First-principles data

[r²SCAN+U] actinium cobalt oxide AcCoO3 in C2/c: ρ = 8.94 g/cm³, energy above the convex hull of competing phases = -64 meV/atom
[r²SCAN+rVV10] lanthanum zinc nickel sulfide La2ZnNiS6 in P-1: V/N = 20.5 Å³/atom
[DFT (r2SCAN)] terbium indium zirconium sulfide TbInZrS5 in P21/c: ρ = 4.90 g/cm³, energy above the convex hull of competing phases = 34 meV/atom
[PBEsol+DMFT at 600 K] aluminum vanadium oxide AlVO3 in R3c, double counting: following, bands: pbesol, kelvin: 600: relative contribution of one type of magnetic ion to the states at the poorer band edge (DMFT) = 87 %
[DFT (r2SCAN)] tantalum manganese silicide TaMnSi2 in P21: V/N = 14.4 Å³/atom
[r²SCAN+rVV10] Cu3SF in I-4: V/N = 13.7 Å³/atom
[DFT (r2SCAN)] Ir2O3F in P-1: formation energy per atom = -0.99 eV per atom
[hybrid DFT (HSE06)] indium protactinium oxide InPaO4 in P21212: calculated direct band gap = 4.63 eV
[r²SCAN+U] copper iron scandium oxide CuFeSc2O5 in P-6m2: energy above the convex hull of competing phases = 28 meV/atom
[DFT-PBEsol] manganese hafnium molybdenum nitride Mn2Hf3MoN3 in Cmme: G = 165 GPa, modulus of elasticity = 412 GPa
[DFT (r2SCAN)] yttrium zinc molybdenum oxide YZn2MoO6 in Pca21: ρ = 5.63 g/cm³, atomisation energy per atom = 5.32 eV per atom
[r²SCAN+rVV10] LaSnTaO6 in P21/c: V/N = 13.2 Å³/atom
[DFT (r2SCAN)] Zn2SiO4-II: V/N = 11.3 Å³/atom; vs experiment: Zn2SiO4 (R-3): volume = 12.46 Å³/atom (diffraction)
[DFT (r2SCAN)] palladium hydride Pd7H5 in Immm: magnetization M = 0.00 μB/atom
[DFT (r2SCAN)] tantalum molybdenum chromium carbide TaMoCrC in P4/nmm: ρ = 11.05 g/cm³, energy above the convex hull of competing phases = 39 meV/atom, atomisation energy per atom = 6.48 eV per atom, N(EF) = 0.36 per eV per atom
[r²SCAN+rVV10] (120) PdS2O7 surface in I4/m: surface energy = 0.11 J/m2
[DFT (r2SCAN)] GeNbO4 in I41md: bulk modulus B0 = 235 GPa
[r²SCAN+rVV10] Zn3TeSe2O4 in P21: V/N = 16.2 Å³/atom
[DFT (r2SCAN)] copper germanide Cu9Ge in P-1: ρ = 9.09 g/cm³, energy above the convex hull of competing phases = 4 meV/atom, atomisation energy per atom = 3.89 eV per atom, N(EF) = 0.28 per eV per atom
[DFT (r2SCAN)] sodium iron oxide NaFeO2 in P213, (110) facet: surface energy = 0.85 J/m2
[r²SCAN+rVV10] indium selenide InSe in C2/m: bulk modulus B0 = 13 GPa; vs experiment: InSe (3-layer polytype, R3m): bulk modulus = 35 GPa (ultrasonic measurement)
[DFT (r2SCAN)] intermetallic Co3Rh4Pt in P-6m2: ρ = 12.35 g/cm³, energy above the convex hull of competing phases = 45 meV/atom, atomisation energy per atom = 5.22 eV per atom, N(EF) = 0.69 per eV per atom
[DFT (r2SCAN)] Ba2Mg3O5 in Pmmn: ρ = 5.08 g/cm³, energy above the convex hull of competing phases = 42 meV/atom, atomisation energy per atom = 5.19 eV per atom
[r²SCAN+rVV10] (10-2) MgSb2S4 surface in C2/m: surface energy = 0.33 J/m2
[DFT (r2SCAN)] barium ruthenium tantalum oxide Ba2RuTaO6 in Fm-3m: ρ = 8.14 g/cm³, energy above the convex hull of competing phases = 18 meV/atom, atomisation energy per atom = 6.28 eV per atom
[DFT (r2SCAN)] rubidium technetium oxide RbTc4O8 in I4/m: calculated energy band gap = 0.00 eV
[DFT (r2SCAN)] lithium calcium fluoride Li4CaF6 in P4/mmm: V/N = 9.7 Å³/atom
[DFT (r2SCAN)] ZrNiCu in Cmcm, no spin: ρ = 8.01 g/cm³, atomisation energy per atom = 5.04 eV per atom, N(EF) = 0.367 per eV per atom
[DFT (r2SCAN)] CaCdVO3Te in P21: ρ = 4.36 g/cm³, energy above the convex hull of competing phases = 69 meV/atom, atomisation energy per atom = 4.91 eV per atom
[r²SCAN, harmonic] gamma-Ge3N4 in Fd-3m: r2SCAN frequency of the lowest optical mode at Γ (negative values denote imaginary frequencies) = 155 cm-1, r2SCAN maximum zone-center phonon frequency without the nonanalytic correction = 853 cm-1, r2SCAN minimum phonon frequency ω_min over cell-doubling modes (< 0 if imaginary) = 131 cm-1, largest imaginary phonon frequency (r2SCAN, given as negative, 0 if none) = 0 cm-1, maximum phonon energy ħω_max (r²SCAN) = 856 cm-1, mode-averaged phonon frequency ω_avg from the r2SCAN meta-GGA = 463 cm-1; vs experiment: highest zone-centre phonon = 854 cm⁻¹ (polycrystal, Raman)
[DFT (r2SCAN)] intermetallic LiY in Pm-3m: V/N = 26.2 Å³/atom
[r²SCAN+rVV10] Si2CO2 in C2: ρ = 2.94 g/cm³, energy above the convex hull of competing phases = 132 meV/atom, atomisation energy per atom = 6.44 eV per atom